DFT-PBEsol run on CaRh2GaSi in P4/nmm finished: volume = 17 Å³ per atom
r2SCAN+rVV10 run on Zr6FeCo5 in Cmmm finished: volume = 16 Å³ per atom
r2SCAN+rVV10 run on BaPtTe in Cmcm finished: volume = 29 Å³ per atom
DFT-r2SCAN run on Rb2ZrCl4Br2 in C2/m finished: volume = 32 Å³ per atom
DFT-HSE06 run on Nb3MoCo3 in P6mm finished: volume = 14 Å³ per atom
DFT-HSE06 run on BaO6Cl2 in Fdd2 finished: volume = 17 Å³ per atom
DFT-r2SCAN run on LiCu3 in Pm-3m finished: volume = 12 Å³ per atom
DFT-PBEsol run on Ca3Mg2Al7 in C2/m finished: volume = 21 Å³ per atom
DFT-PBEsol run on Mg4As7P in P1 finished: volume = 26 Å³ per atom
PET-OMat-S (machine-learned potential) run on Pt2NiPd5Ge4Si4 in I4mm finished: volume = 15 Å³ per atom
MS-PBEl run on SrCaPd2Ga4Si2 in C2 (remark: doubtful: this method may have relaxed the cell to another structure than the given one) finished: volume = 19 Å³ per atom
PET-MAD-S 1.6 (machine-learned potential) run on InHf5N4 in C2/m finished: volume = 14 Å³ per atom
PET-MAD-S 1.6 (machine-learned potential) run on Ga2AlP3 in Cc finished: volume = 20 Å³ per atom
r2SCAN+D3(BJ) run on Mo4S6TeSe in P1 finished: volume = 19 Å³ per atom
DFT-HSE06 run on Sn3SiGe4C8 in Fmm2 finished: volume = 13 Å³ per atom
OFR2 run on Ca2BiPO6 in Cmc21 finished: volume = 14 Å³ per atom
DFT-PBEsol run on Sr8Ag in I4/mmm finished: volume = 46 Å³ per atom
DFT-r2SCAN run on Pb4SnS5 in I4/m finished: volume = 26 Å³ per atom
MACE-MPA-0 (machine-learned potential) run on Pd2Ni2Zn3 in R-3m finished: volume = 13 Å³ per atom
DFT-PBEsol run on Ti4InGa in C2/m finished: volume = 17 Å³ per atom
DFT-r2SCAN run on tantalum disilicide in I4/mmm finished: volume = 15 Å³ per atom [measured: TaSi2 (P6422): volume = 14.47 Å³/atom (diffraction)]
MACE-MPA-0 (machine-learned potential) run on La4Fe2AlGaC2 in I4/mmm finished: volume = 21 Å³ per atom
r2SCAN+SOC run on Sr2Ca2Mg in I4/mmm finished: volume = 43 Å³ per atom
DFT-HSE06 run on Ga5P3Sb2 in Imm2 finished: volume = 23 Å³ per atom
DFT-r2SCAN run on SrCaAg4 in C2 finished: volume = 24 Å³ per atom
SevenNet-l3i5 (machine-learned potential) run on Ta2TiNi3Al18 in C2 (remark: doubtful: it relaxed to a cell whose proportions differ from the given one's by over 8%) finished: volume = 15 Å³ per atom
DFT-HSE06 run on Sn2GeSe4 in C2/m finished: volume = 26 Å³ per atom
DFT-r2SCAN run on Ba3Sr3Mg2 in Immm finished: volume = 51 Å³ per atom
DFT-PBEsol run on Pd3Au2Al in Cmmm finished: volume = 15 Å³ per atom
DFT-r2SCAN run on CuPN2 in Fdd2 finished: volume = 10 Å³ per atom
DFT-r2SCAN run on TiRh2Sn in Immm finished: volume = 16 Å³ per atom
DFT-PBEsol run on TiVO4 in P212121 finished: volume = 10 Å³ per atom